## Bi3SbS3Te3 in R3m, +1% uniaxial strain along [1-100]
PBE+D3(BJ) results
CBM effective mass: 0.31 mₑ

## rhombohedral GeTe, +0.8% biaxial strain in the (0001) plane
HSE06@PBE results
calculated lowest direct bandgap: 0.785 eV

## Mg2HfZrO6 in P4/mmm
r2SCAN results
wavenumber of the lowest-lying optical phonon at the Brillouin zone centre (negative if imaginary): -263.7 1/cm

## rhombohedral CaFe2ZrO6 in R32, on the lattice of CaAl2ZrO6
PBEsol results
calculated VBM–CBM gap: 0.00 eV

## 4H diamond (C) in P63/mmc
Tersoff (force field) results
atomic volume: 5.7 Å3/atom
experiment: C (Fd-3m): volume 5.67 Å³/atom (diffraction)

## Pb3Hf2SnO9 in Pm
LDA results
calculated VBM–CBM gap: 2.68 eV

## InAs, +1% uniaxial strain along [001]
r2SCAN results
atomic volume: 28.6 Å3/atom
experiment: unstrained InAs (F-43m): volume 27.79 Å³/atom (diffraction)

## orthorhombic AuVF4 in Pmmn
PBE+U results
net magnetic moment μ: 0.00 Bohr magnetons per atom

## tetragonal PbTiO3 in P4mm
PBE results
atomic volume: 14.1 Å3/atom
experiment: volume 12.62 Å³/atom (298 K, diffraction)

## AgHP2O6 in R32
LAK results
remark: doubtful
DOS within ~0.2 eV of EF: 0.084 states/eV per atom

## trigonal Au4Co2Pd3Sb3 in P3m1
vdW-DF results
DOS within ~0.4 eV of EF: 0.769 states/eV per atom
spin polarization near the Fermi level: -40.27 %
maximum site-projected spin moment: 1.979 Bohr magnetons

## hexagonal FeS in P63/mmc
PBE results
formation energy: -0.25 eV per atom
experiment: FeS (α, P-62c): formation enthalpy -95.06 kJ/mol (298.15 K)

## trigonal Cd3Zn3S4Se2 in P3m1, -3% biaxial strain in the (0001) plane
HSE06@PBE results
calculated lowest direct bandgap: 1.363 eV

## monoclinic Al4B3P7 in Cm, +0.5% biaxial strain in the (001) plane
HSE06@PBE results
calculated lowest direct bandgap: 1.724 eV

## hexagonal Na2Pt in P63/mmc
PBEsol results
remark: doubtful
calculated density: 6.452 g cm⁻³

## tetragonal Ba3Sn2TiO9 in P4/mmm
r2SCAN results
unit-cell parameter a: 4.096 angstrom
unit-cell edge length c: 12.25 angstrom
calculated density: 6.800 g cm⁻³
average nearest-neighbor distance: 2.192 angstrom
shortest Sn nearest-neighbour distance: 2.048 angstrom
longest Sn–neighbour distance in the first coordination sphere: 2.094 angstrom

## monoclinic ordered Cd0.75Zn0.25Te in Cm, +3% biaxial strain in the (001) plane, other dimensions held
GLLB-SC results
calculated lowest direct bandgap: 1.082 eV

## monoclinic ordered Ge0.875Si0.125 in C2/m, -0.5% biaxial strain in the (001) plane
GFN1-xTB (tight binding) results
atomic volume: 23.9 Å3/atom

## rhombohedral Hf4WC5 in R-3m, +2.4% uniaxial strain along [0001]
PBEsol results
average Poisson strain: -0.537 %

## TaCo in P-6m2
optB88-vdW results
DOS within ~0.2 eV of EF: 1.420 states/eV per atom
Fermi-surface average of vF: 2.823 10⁵ m/s
spin polarization near the Fermi level: -17.41 %
maximum site-projected spin moment: 0.655 Bohr magnetons

## rhombohedral Li2FeNi3O8 in R-3m
PBEsol results
remark: doubtful
atomic volume: 9.1 Å3/atom

## tetragonal ordered Hf0.25Zr0.75O2 in P-4m2, +4.5% shear strain between [001] and [110]
PBE results
elastic strain energy: 0.619 meV per atom
shear stress: 0.561 GPa

## Sb2SeTe2, sheet, +2% uniaxial strain along a shortest lattice vector
PBE results
VBM depth below vacuum: 5.06 eV

## AlN
GW (G0W0 from PBE) results
calculated lowest direct bandgap: 5.850 eV
experiment: band gap 6.28 eV (wurtzite, 300 K)

## tetragonal Zr2Ag in I4/mmm, at 1.5 GPa
PET-OMat-S (machine-learned potential) results
remark: without LO-TO splitting
highest Γ-point phonon frequency: 197 1/cm

## Ag4FCl3 in P4/mmm
GFN1-xTB (tight binding) results
CBM effective mass: 0.90 mₑ

## monoclinic Na3HF2 in C2/m, +0.8% uniaxial strain along [100]
PET-OMAD-S (machine-learned potential) results
atomic volume: 12.9 Å3/atom

## monoclinic ordered WSe0.25S1.75 in Cm, -3% biaxial strain in the (100) plane, other dimensions held
r2SCAN+rVV10 results
harmonic mean of the directional hole effective masses: 0.784 mₑ

## hexagonal KSr2AsBr2 in P-6m2, on the lattice of KSr2AsI2
GW (G0W0 from LDA) results
calculated VBM–CBM gap: 0.81 eV

## orthorhombic TaNi3Cu3Ga in Pmmm, -2.4% uniaxial strain along [100]
PBE+SOC results
DOS within ~0.2 eV of EF: 1.052 states/eV per atom

## trigonal Ge2V2Te5 in P-3m1, P-3m1 order with 29% unlike pairs
PBEsol results
remark: doubtful
DOS within ~0.4 eV of EF: 0.704 states/eV per atom
spin polarization near the Fermi level: 91.78 %

## tetragonal CdIn2S4 in I-4
r2SCAN results
calculated density: 4.263 g cm⁻³
average nearest-neighbor distance: 2.489 angstrom
unit-cell parameter a: 5.728 angstrom
unit-cell edge length c: 11.17 angstrom
mean distance d_avg of the 3 nearest atoms from the S site: 2.503 angstrom
experiment: CdIn2S4 (spinel, Fd-3m): density 4.93 g/cm³